DFT results

Q: What does r²SCAN give for orthorhombic PbZnGeSe₄ (space group I222)?
A: The volume is 26.6 A^3/atom.

Task: estimate the r2SCAN+rVV10 result for Ag3SBr (space group Pm-3m).
Answer: volume 22.6 A^3/atom

Q: What does r²SCAN give for orthorhombic MoGe₂?
A: The volume is 15.7 A^3/atom.
Experiment gives MoGe2 (Pnma) a volume of 15.65 Å³/atom (diffraction).

Task: estimate the r²SCAN result for hexagonal LaIr₃Al₂ (space group P6/mmm).
Answer: volume 17.5 A^3/atom

Task: estimate the r²SCAN result for rhombohedral Mg₂AuGa₃ (space group R-3m).
Answer: volume 18.1 A^3/atom

Task: estimate the rev-vdW-DF2 result for rhombohedral BiTeI (space group R-3m).
Answer: volume 38.4 A^3/atom

Q: What does HSE06+D3 give for orthorhombic TiSCl (space group Pmmn)?
A: The volume is 20.0 A^3/atom.

Task: estimate the r²SCAN result for tetragonal OsBe₂ (space group I4/mmm).
Answer: volume 10.2 A^3/atom

Task: estimate the r²SCAN result for LiSr2AlSi2 (space group Ibam).
Answer: volume 23.9 A^3/atom

Task: estimate the r²SCAN result for CaPtB (space group P-6m2).
Answer: volume 17.3 A^3/atom

Task: estimate the r2SCAN+rVV10 result for monoclinic Th₂SiO₆ (space group C2).
Answer: volume 13.4 A^3/atom

Task: estimate the r2SCAN+rVV10 result for orthorhombic ScInS₂Cl₂ (space group Pmm2).
Answer: volume 23.5 A^3/atom

Q: What does PBEsol give for CaCu3Zn2 (space group Cmmm)?
A: The volume is 15.3 A^3/atom.

Task: estimate the r²SCAN result for tetragonal CoBeAl (space group P4/nmm).
Answer: volume 10.6 A^3/atom

Task: estimate the r²SCAN result for tetragonal KAgCdAs₄ (space group I-4m2).
Answer: volume 27.8 A^3/atom

Task: estimate the r²SCAN result for tetragonal KSbBr₂F₄ (space group P4₂/m).
Answer: volume 26.3 A^3/atom

Q: What does r²SCAN give for MgCN2 (space group F222)?
A: The volume is 13.1 A^3/atom.

Task: estimate the r2SCAN+rVV10 result for rhombohedral HgGe (space group R-3m).
Answer: volume 28.5 A^3/atom

Task: estimate the r2SCAN+rVV10 result for trigonal BaGaSn (space group P3m1).
Answer: volume 31.4 A^3/atom

Task: estimate the r2SCAN+rVV10 result for KNaSb2S4 (space group P2/c).
Answer: volume 26.1 A^3/atom

Task: estimate the HSE06+D3 result for monoclinic Hg₂I₂ClF (space group Cm).
Answer: volume 30.6 A^3/atom

Task: estimate the r²SCAN result for ZrTcP (space group P-62m).
Answer: volume 15.4 A^3/atom

Q: What does r2SCAN+rVV10 give for monoclinic ZnBeBr₇Cl (space group C2/c)?
A: The volume is 30.5 A^3/atom.

Task: estimate the r²SCAN result for cubic AuZnGa (space group F-43m).
Answer: volume 18.4 A^3/atom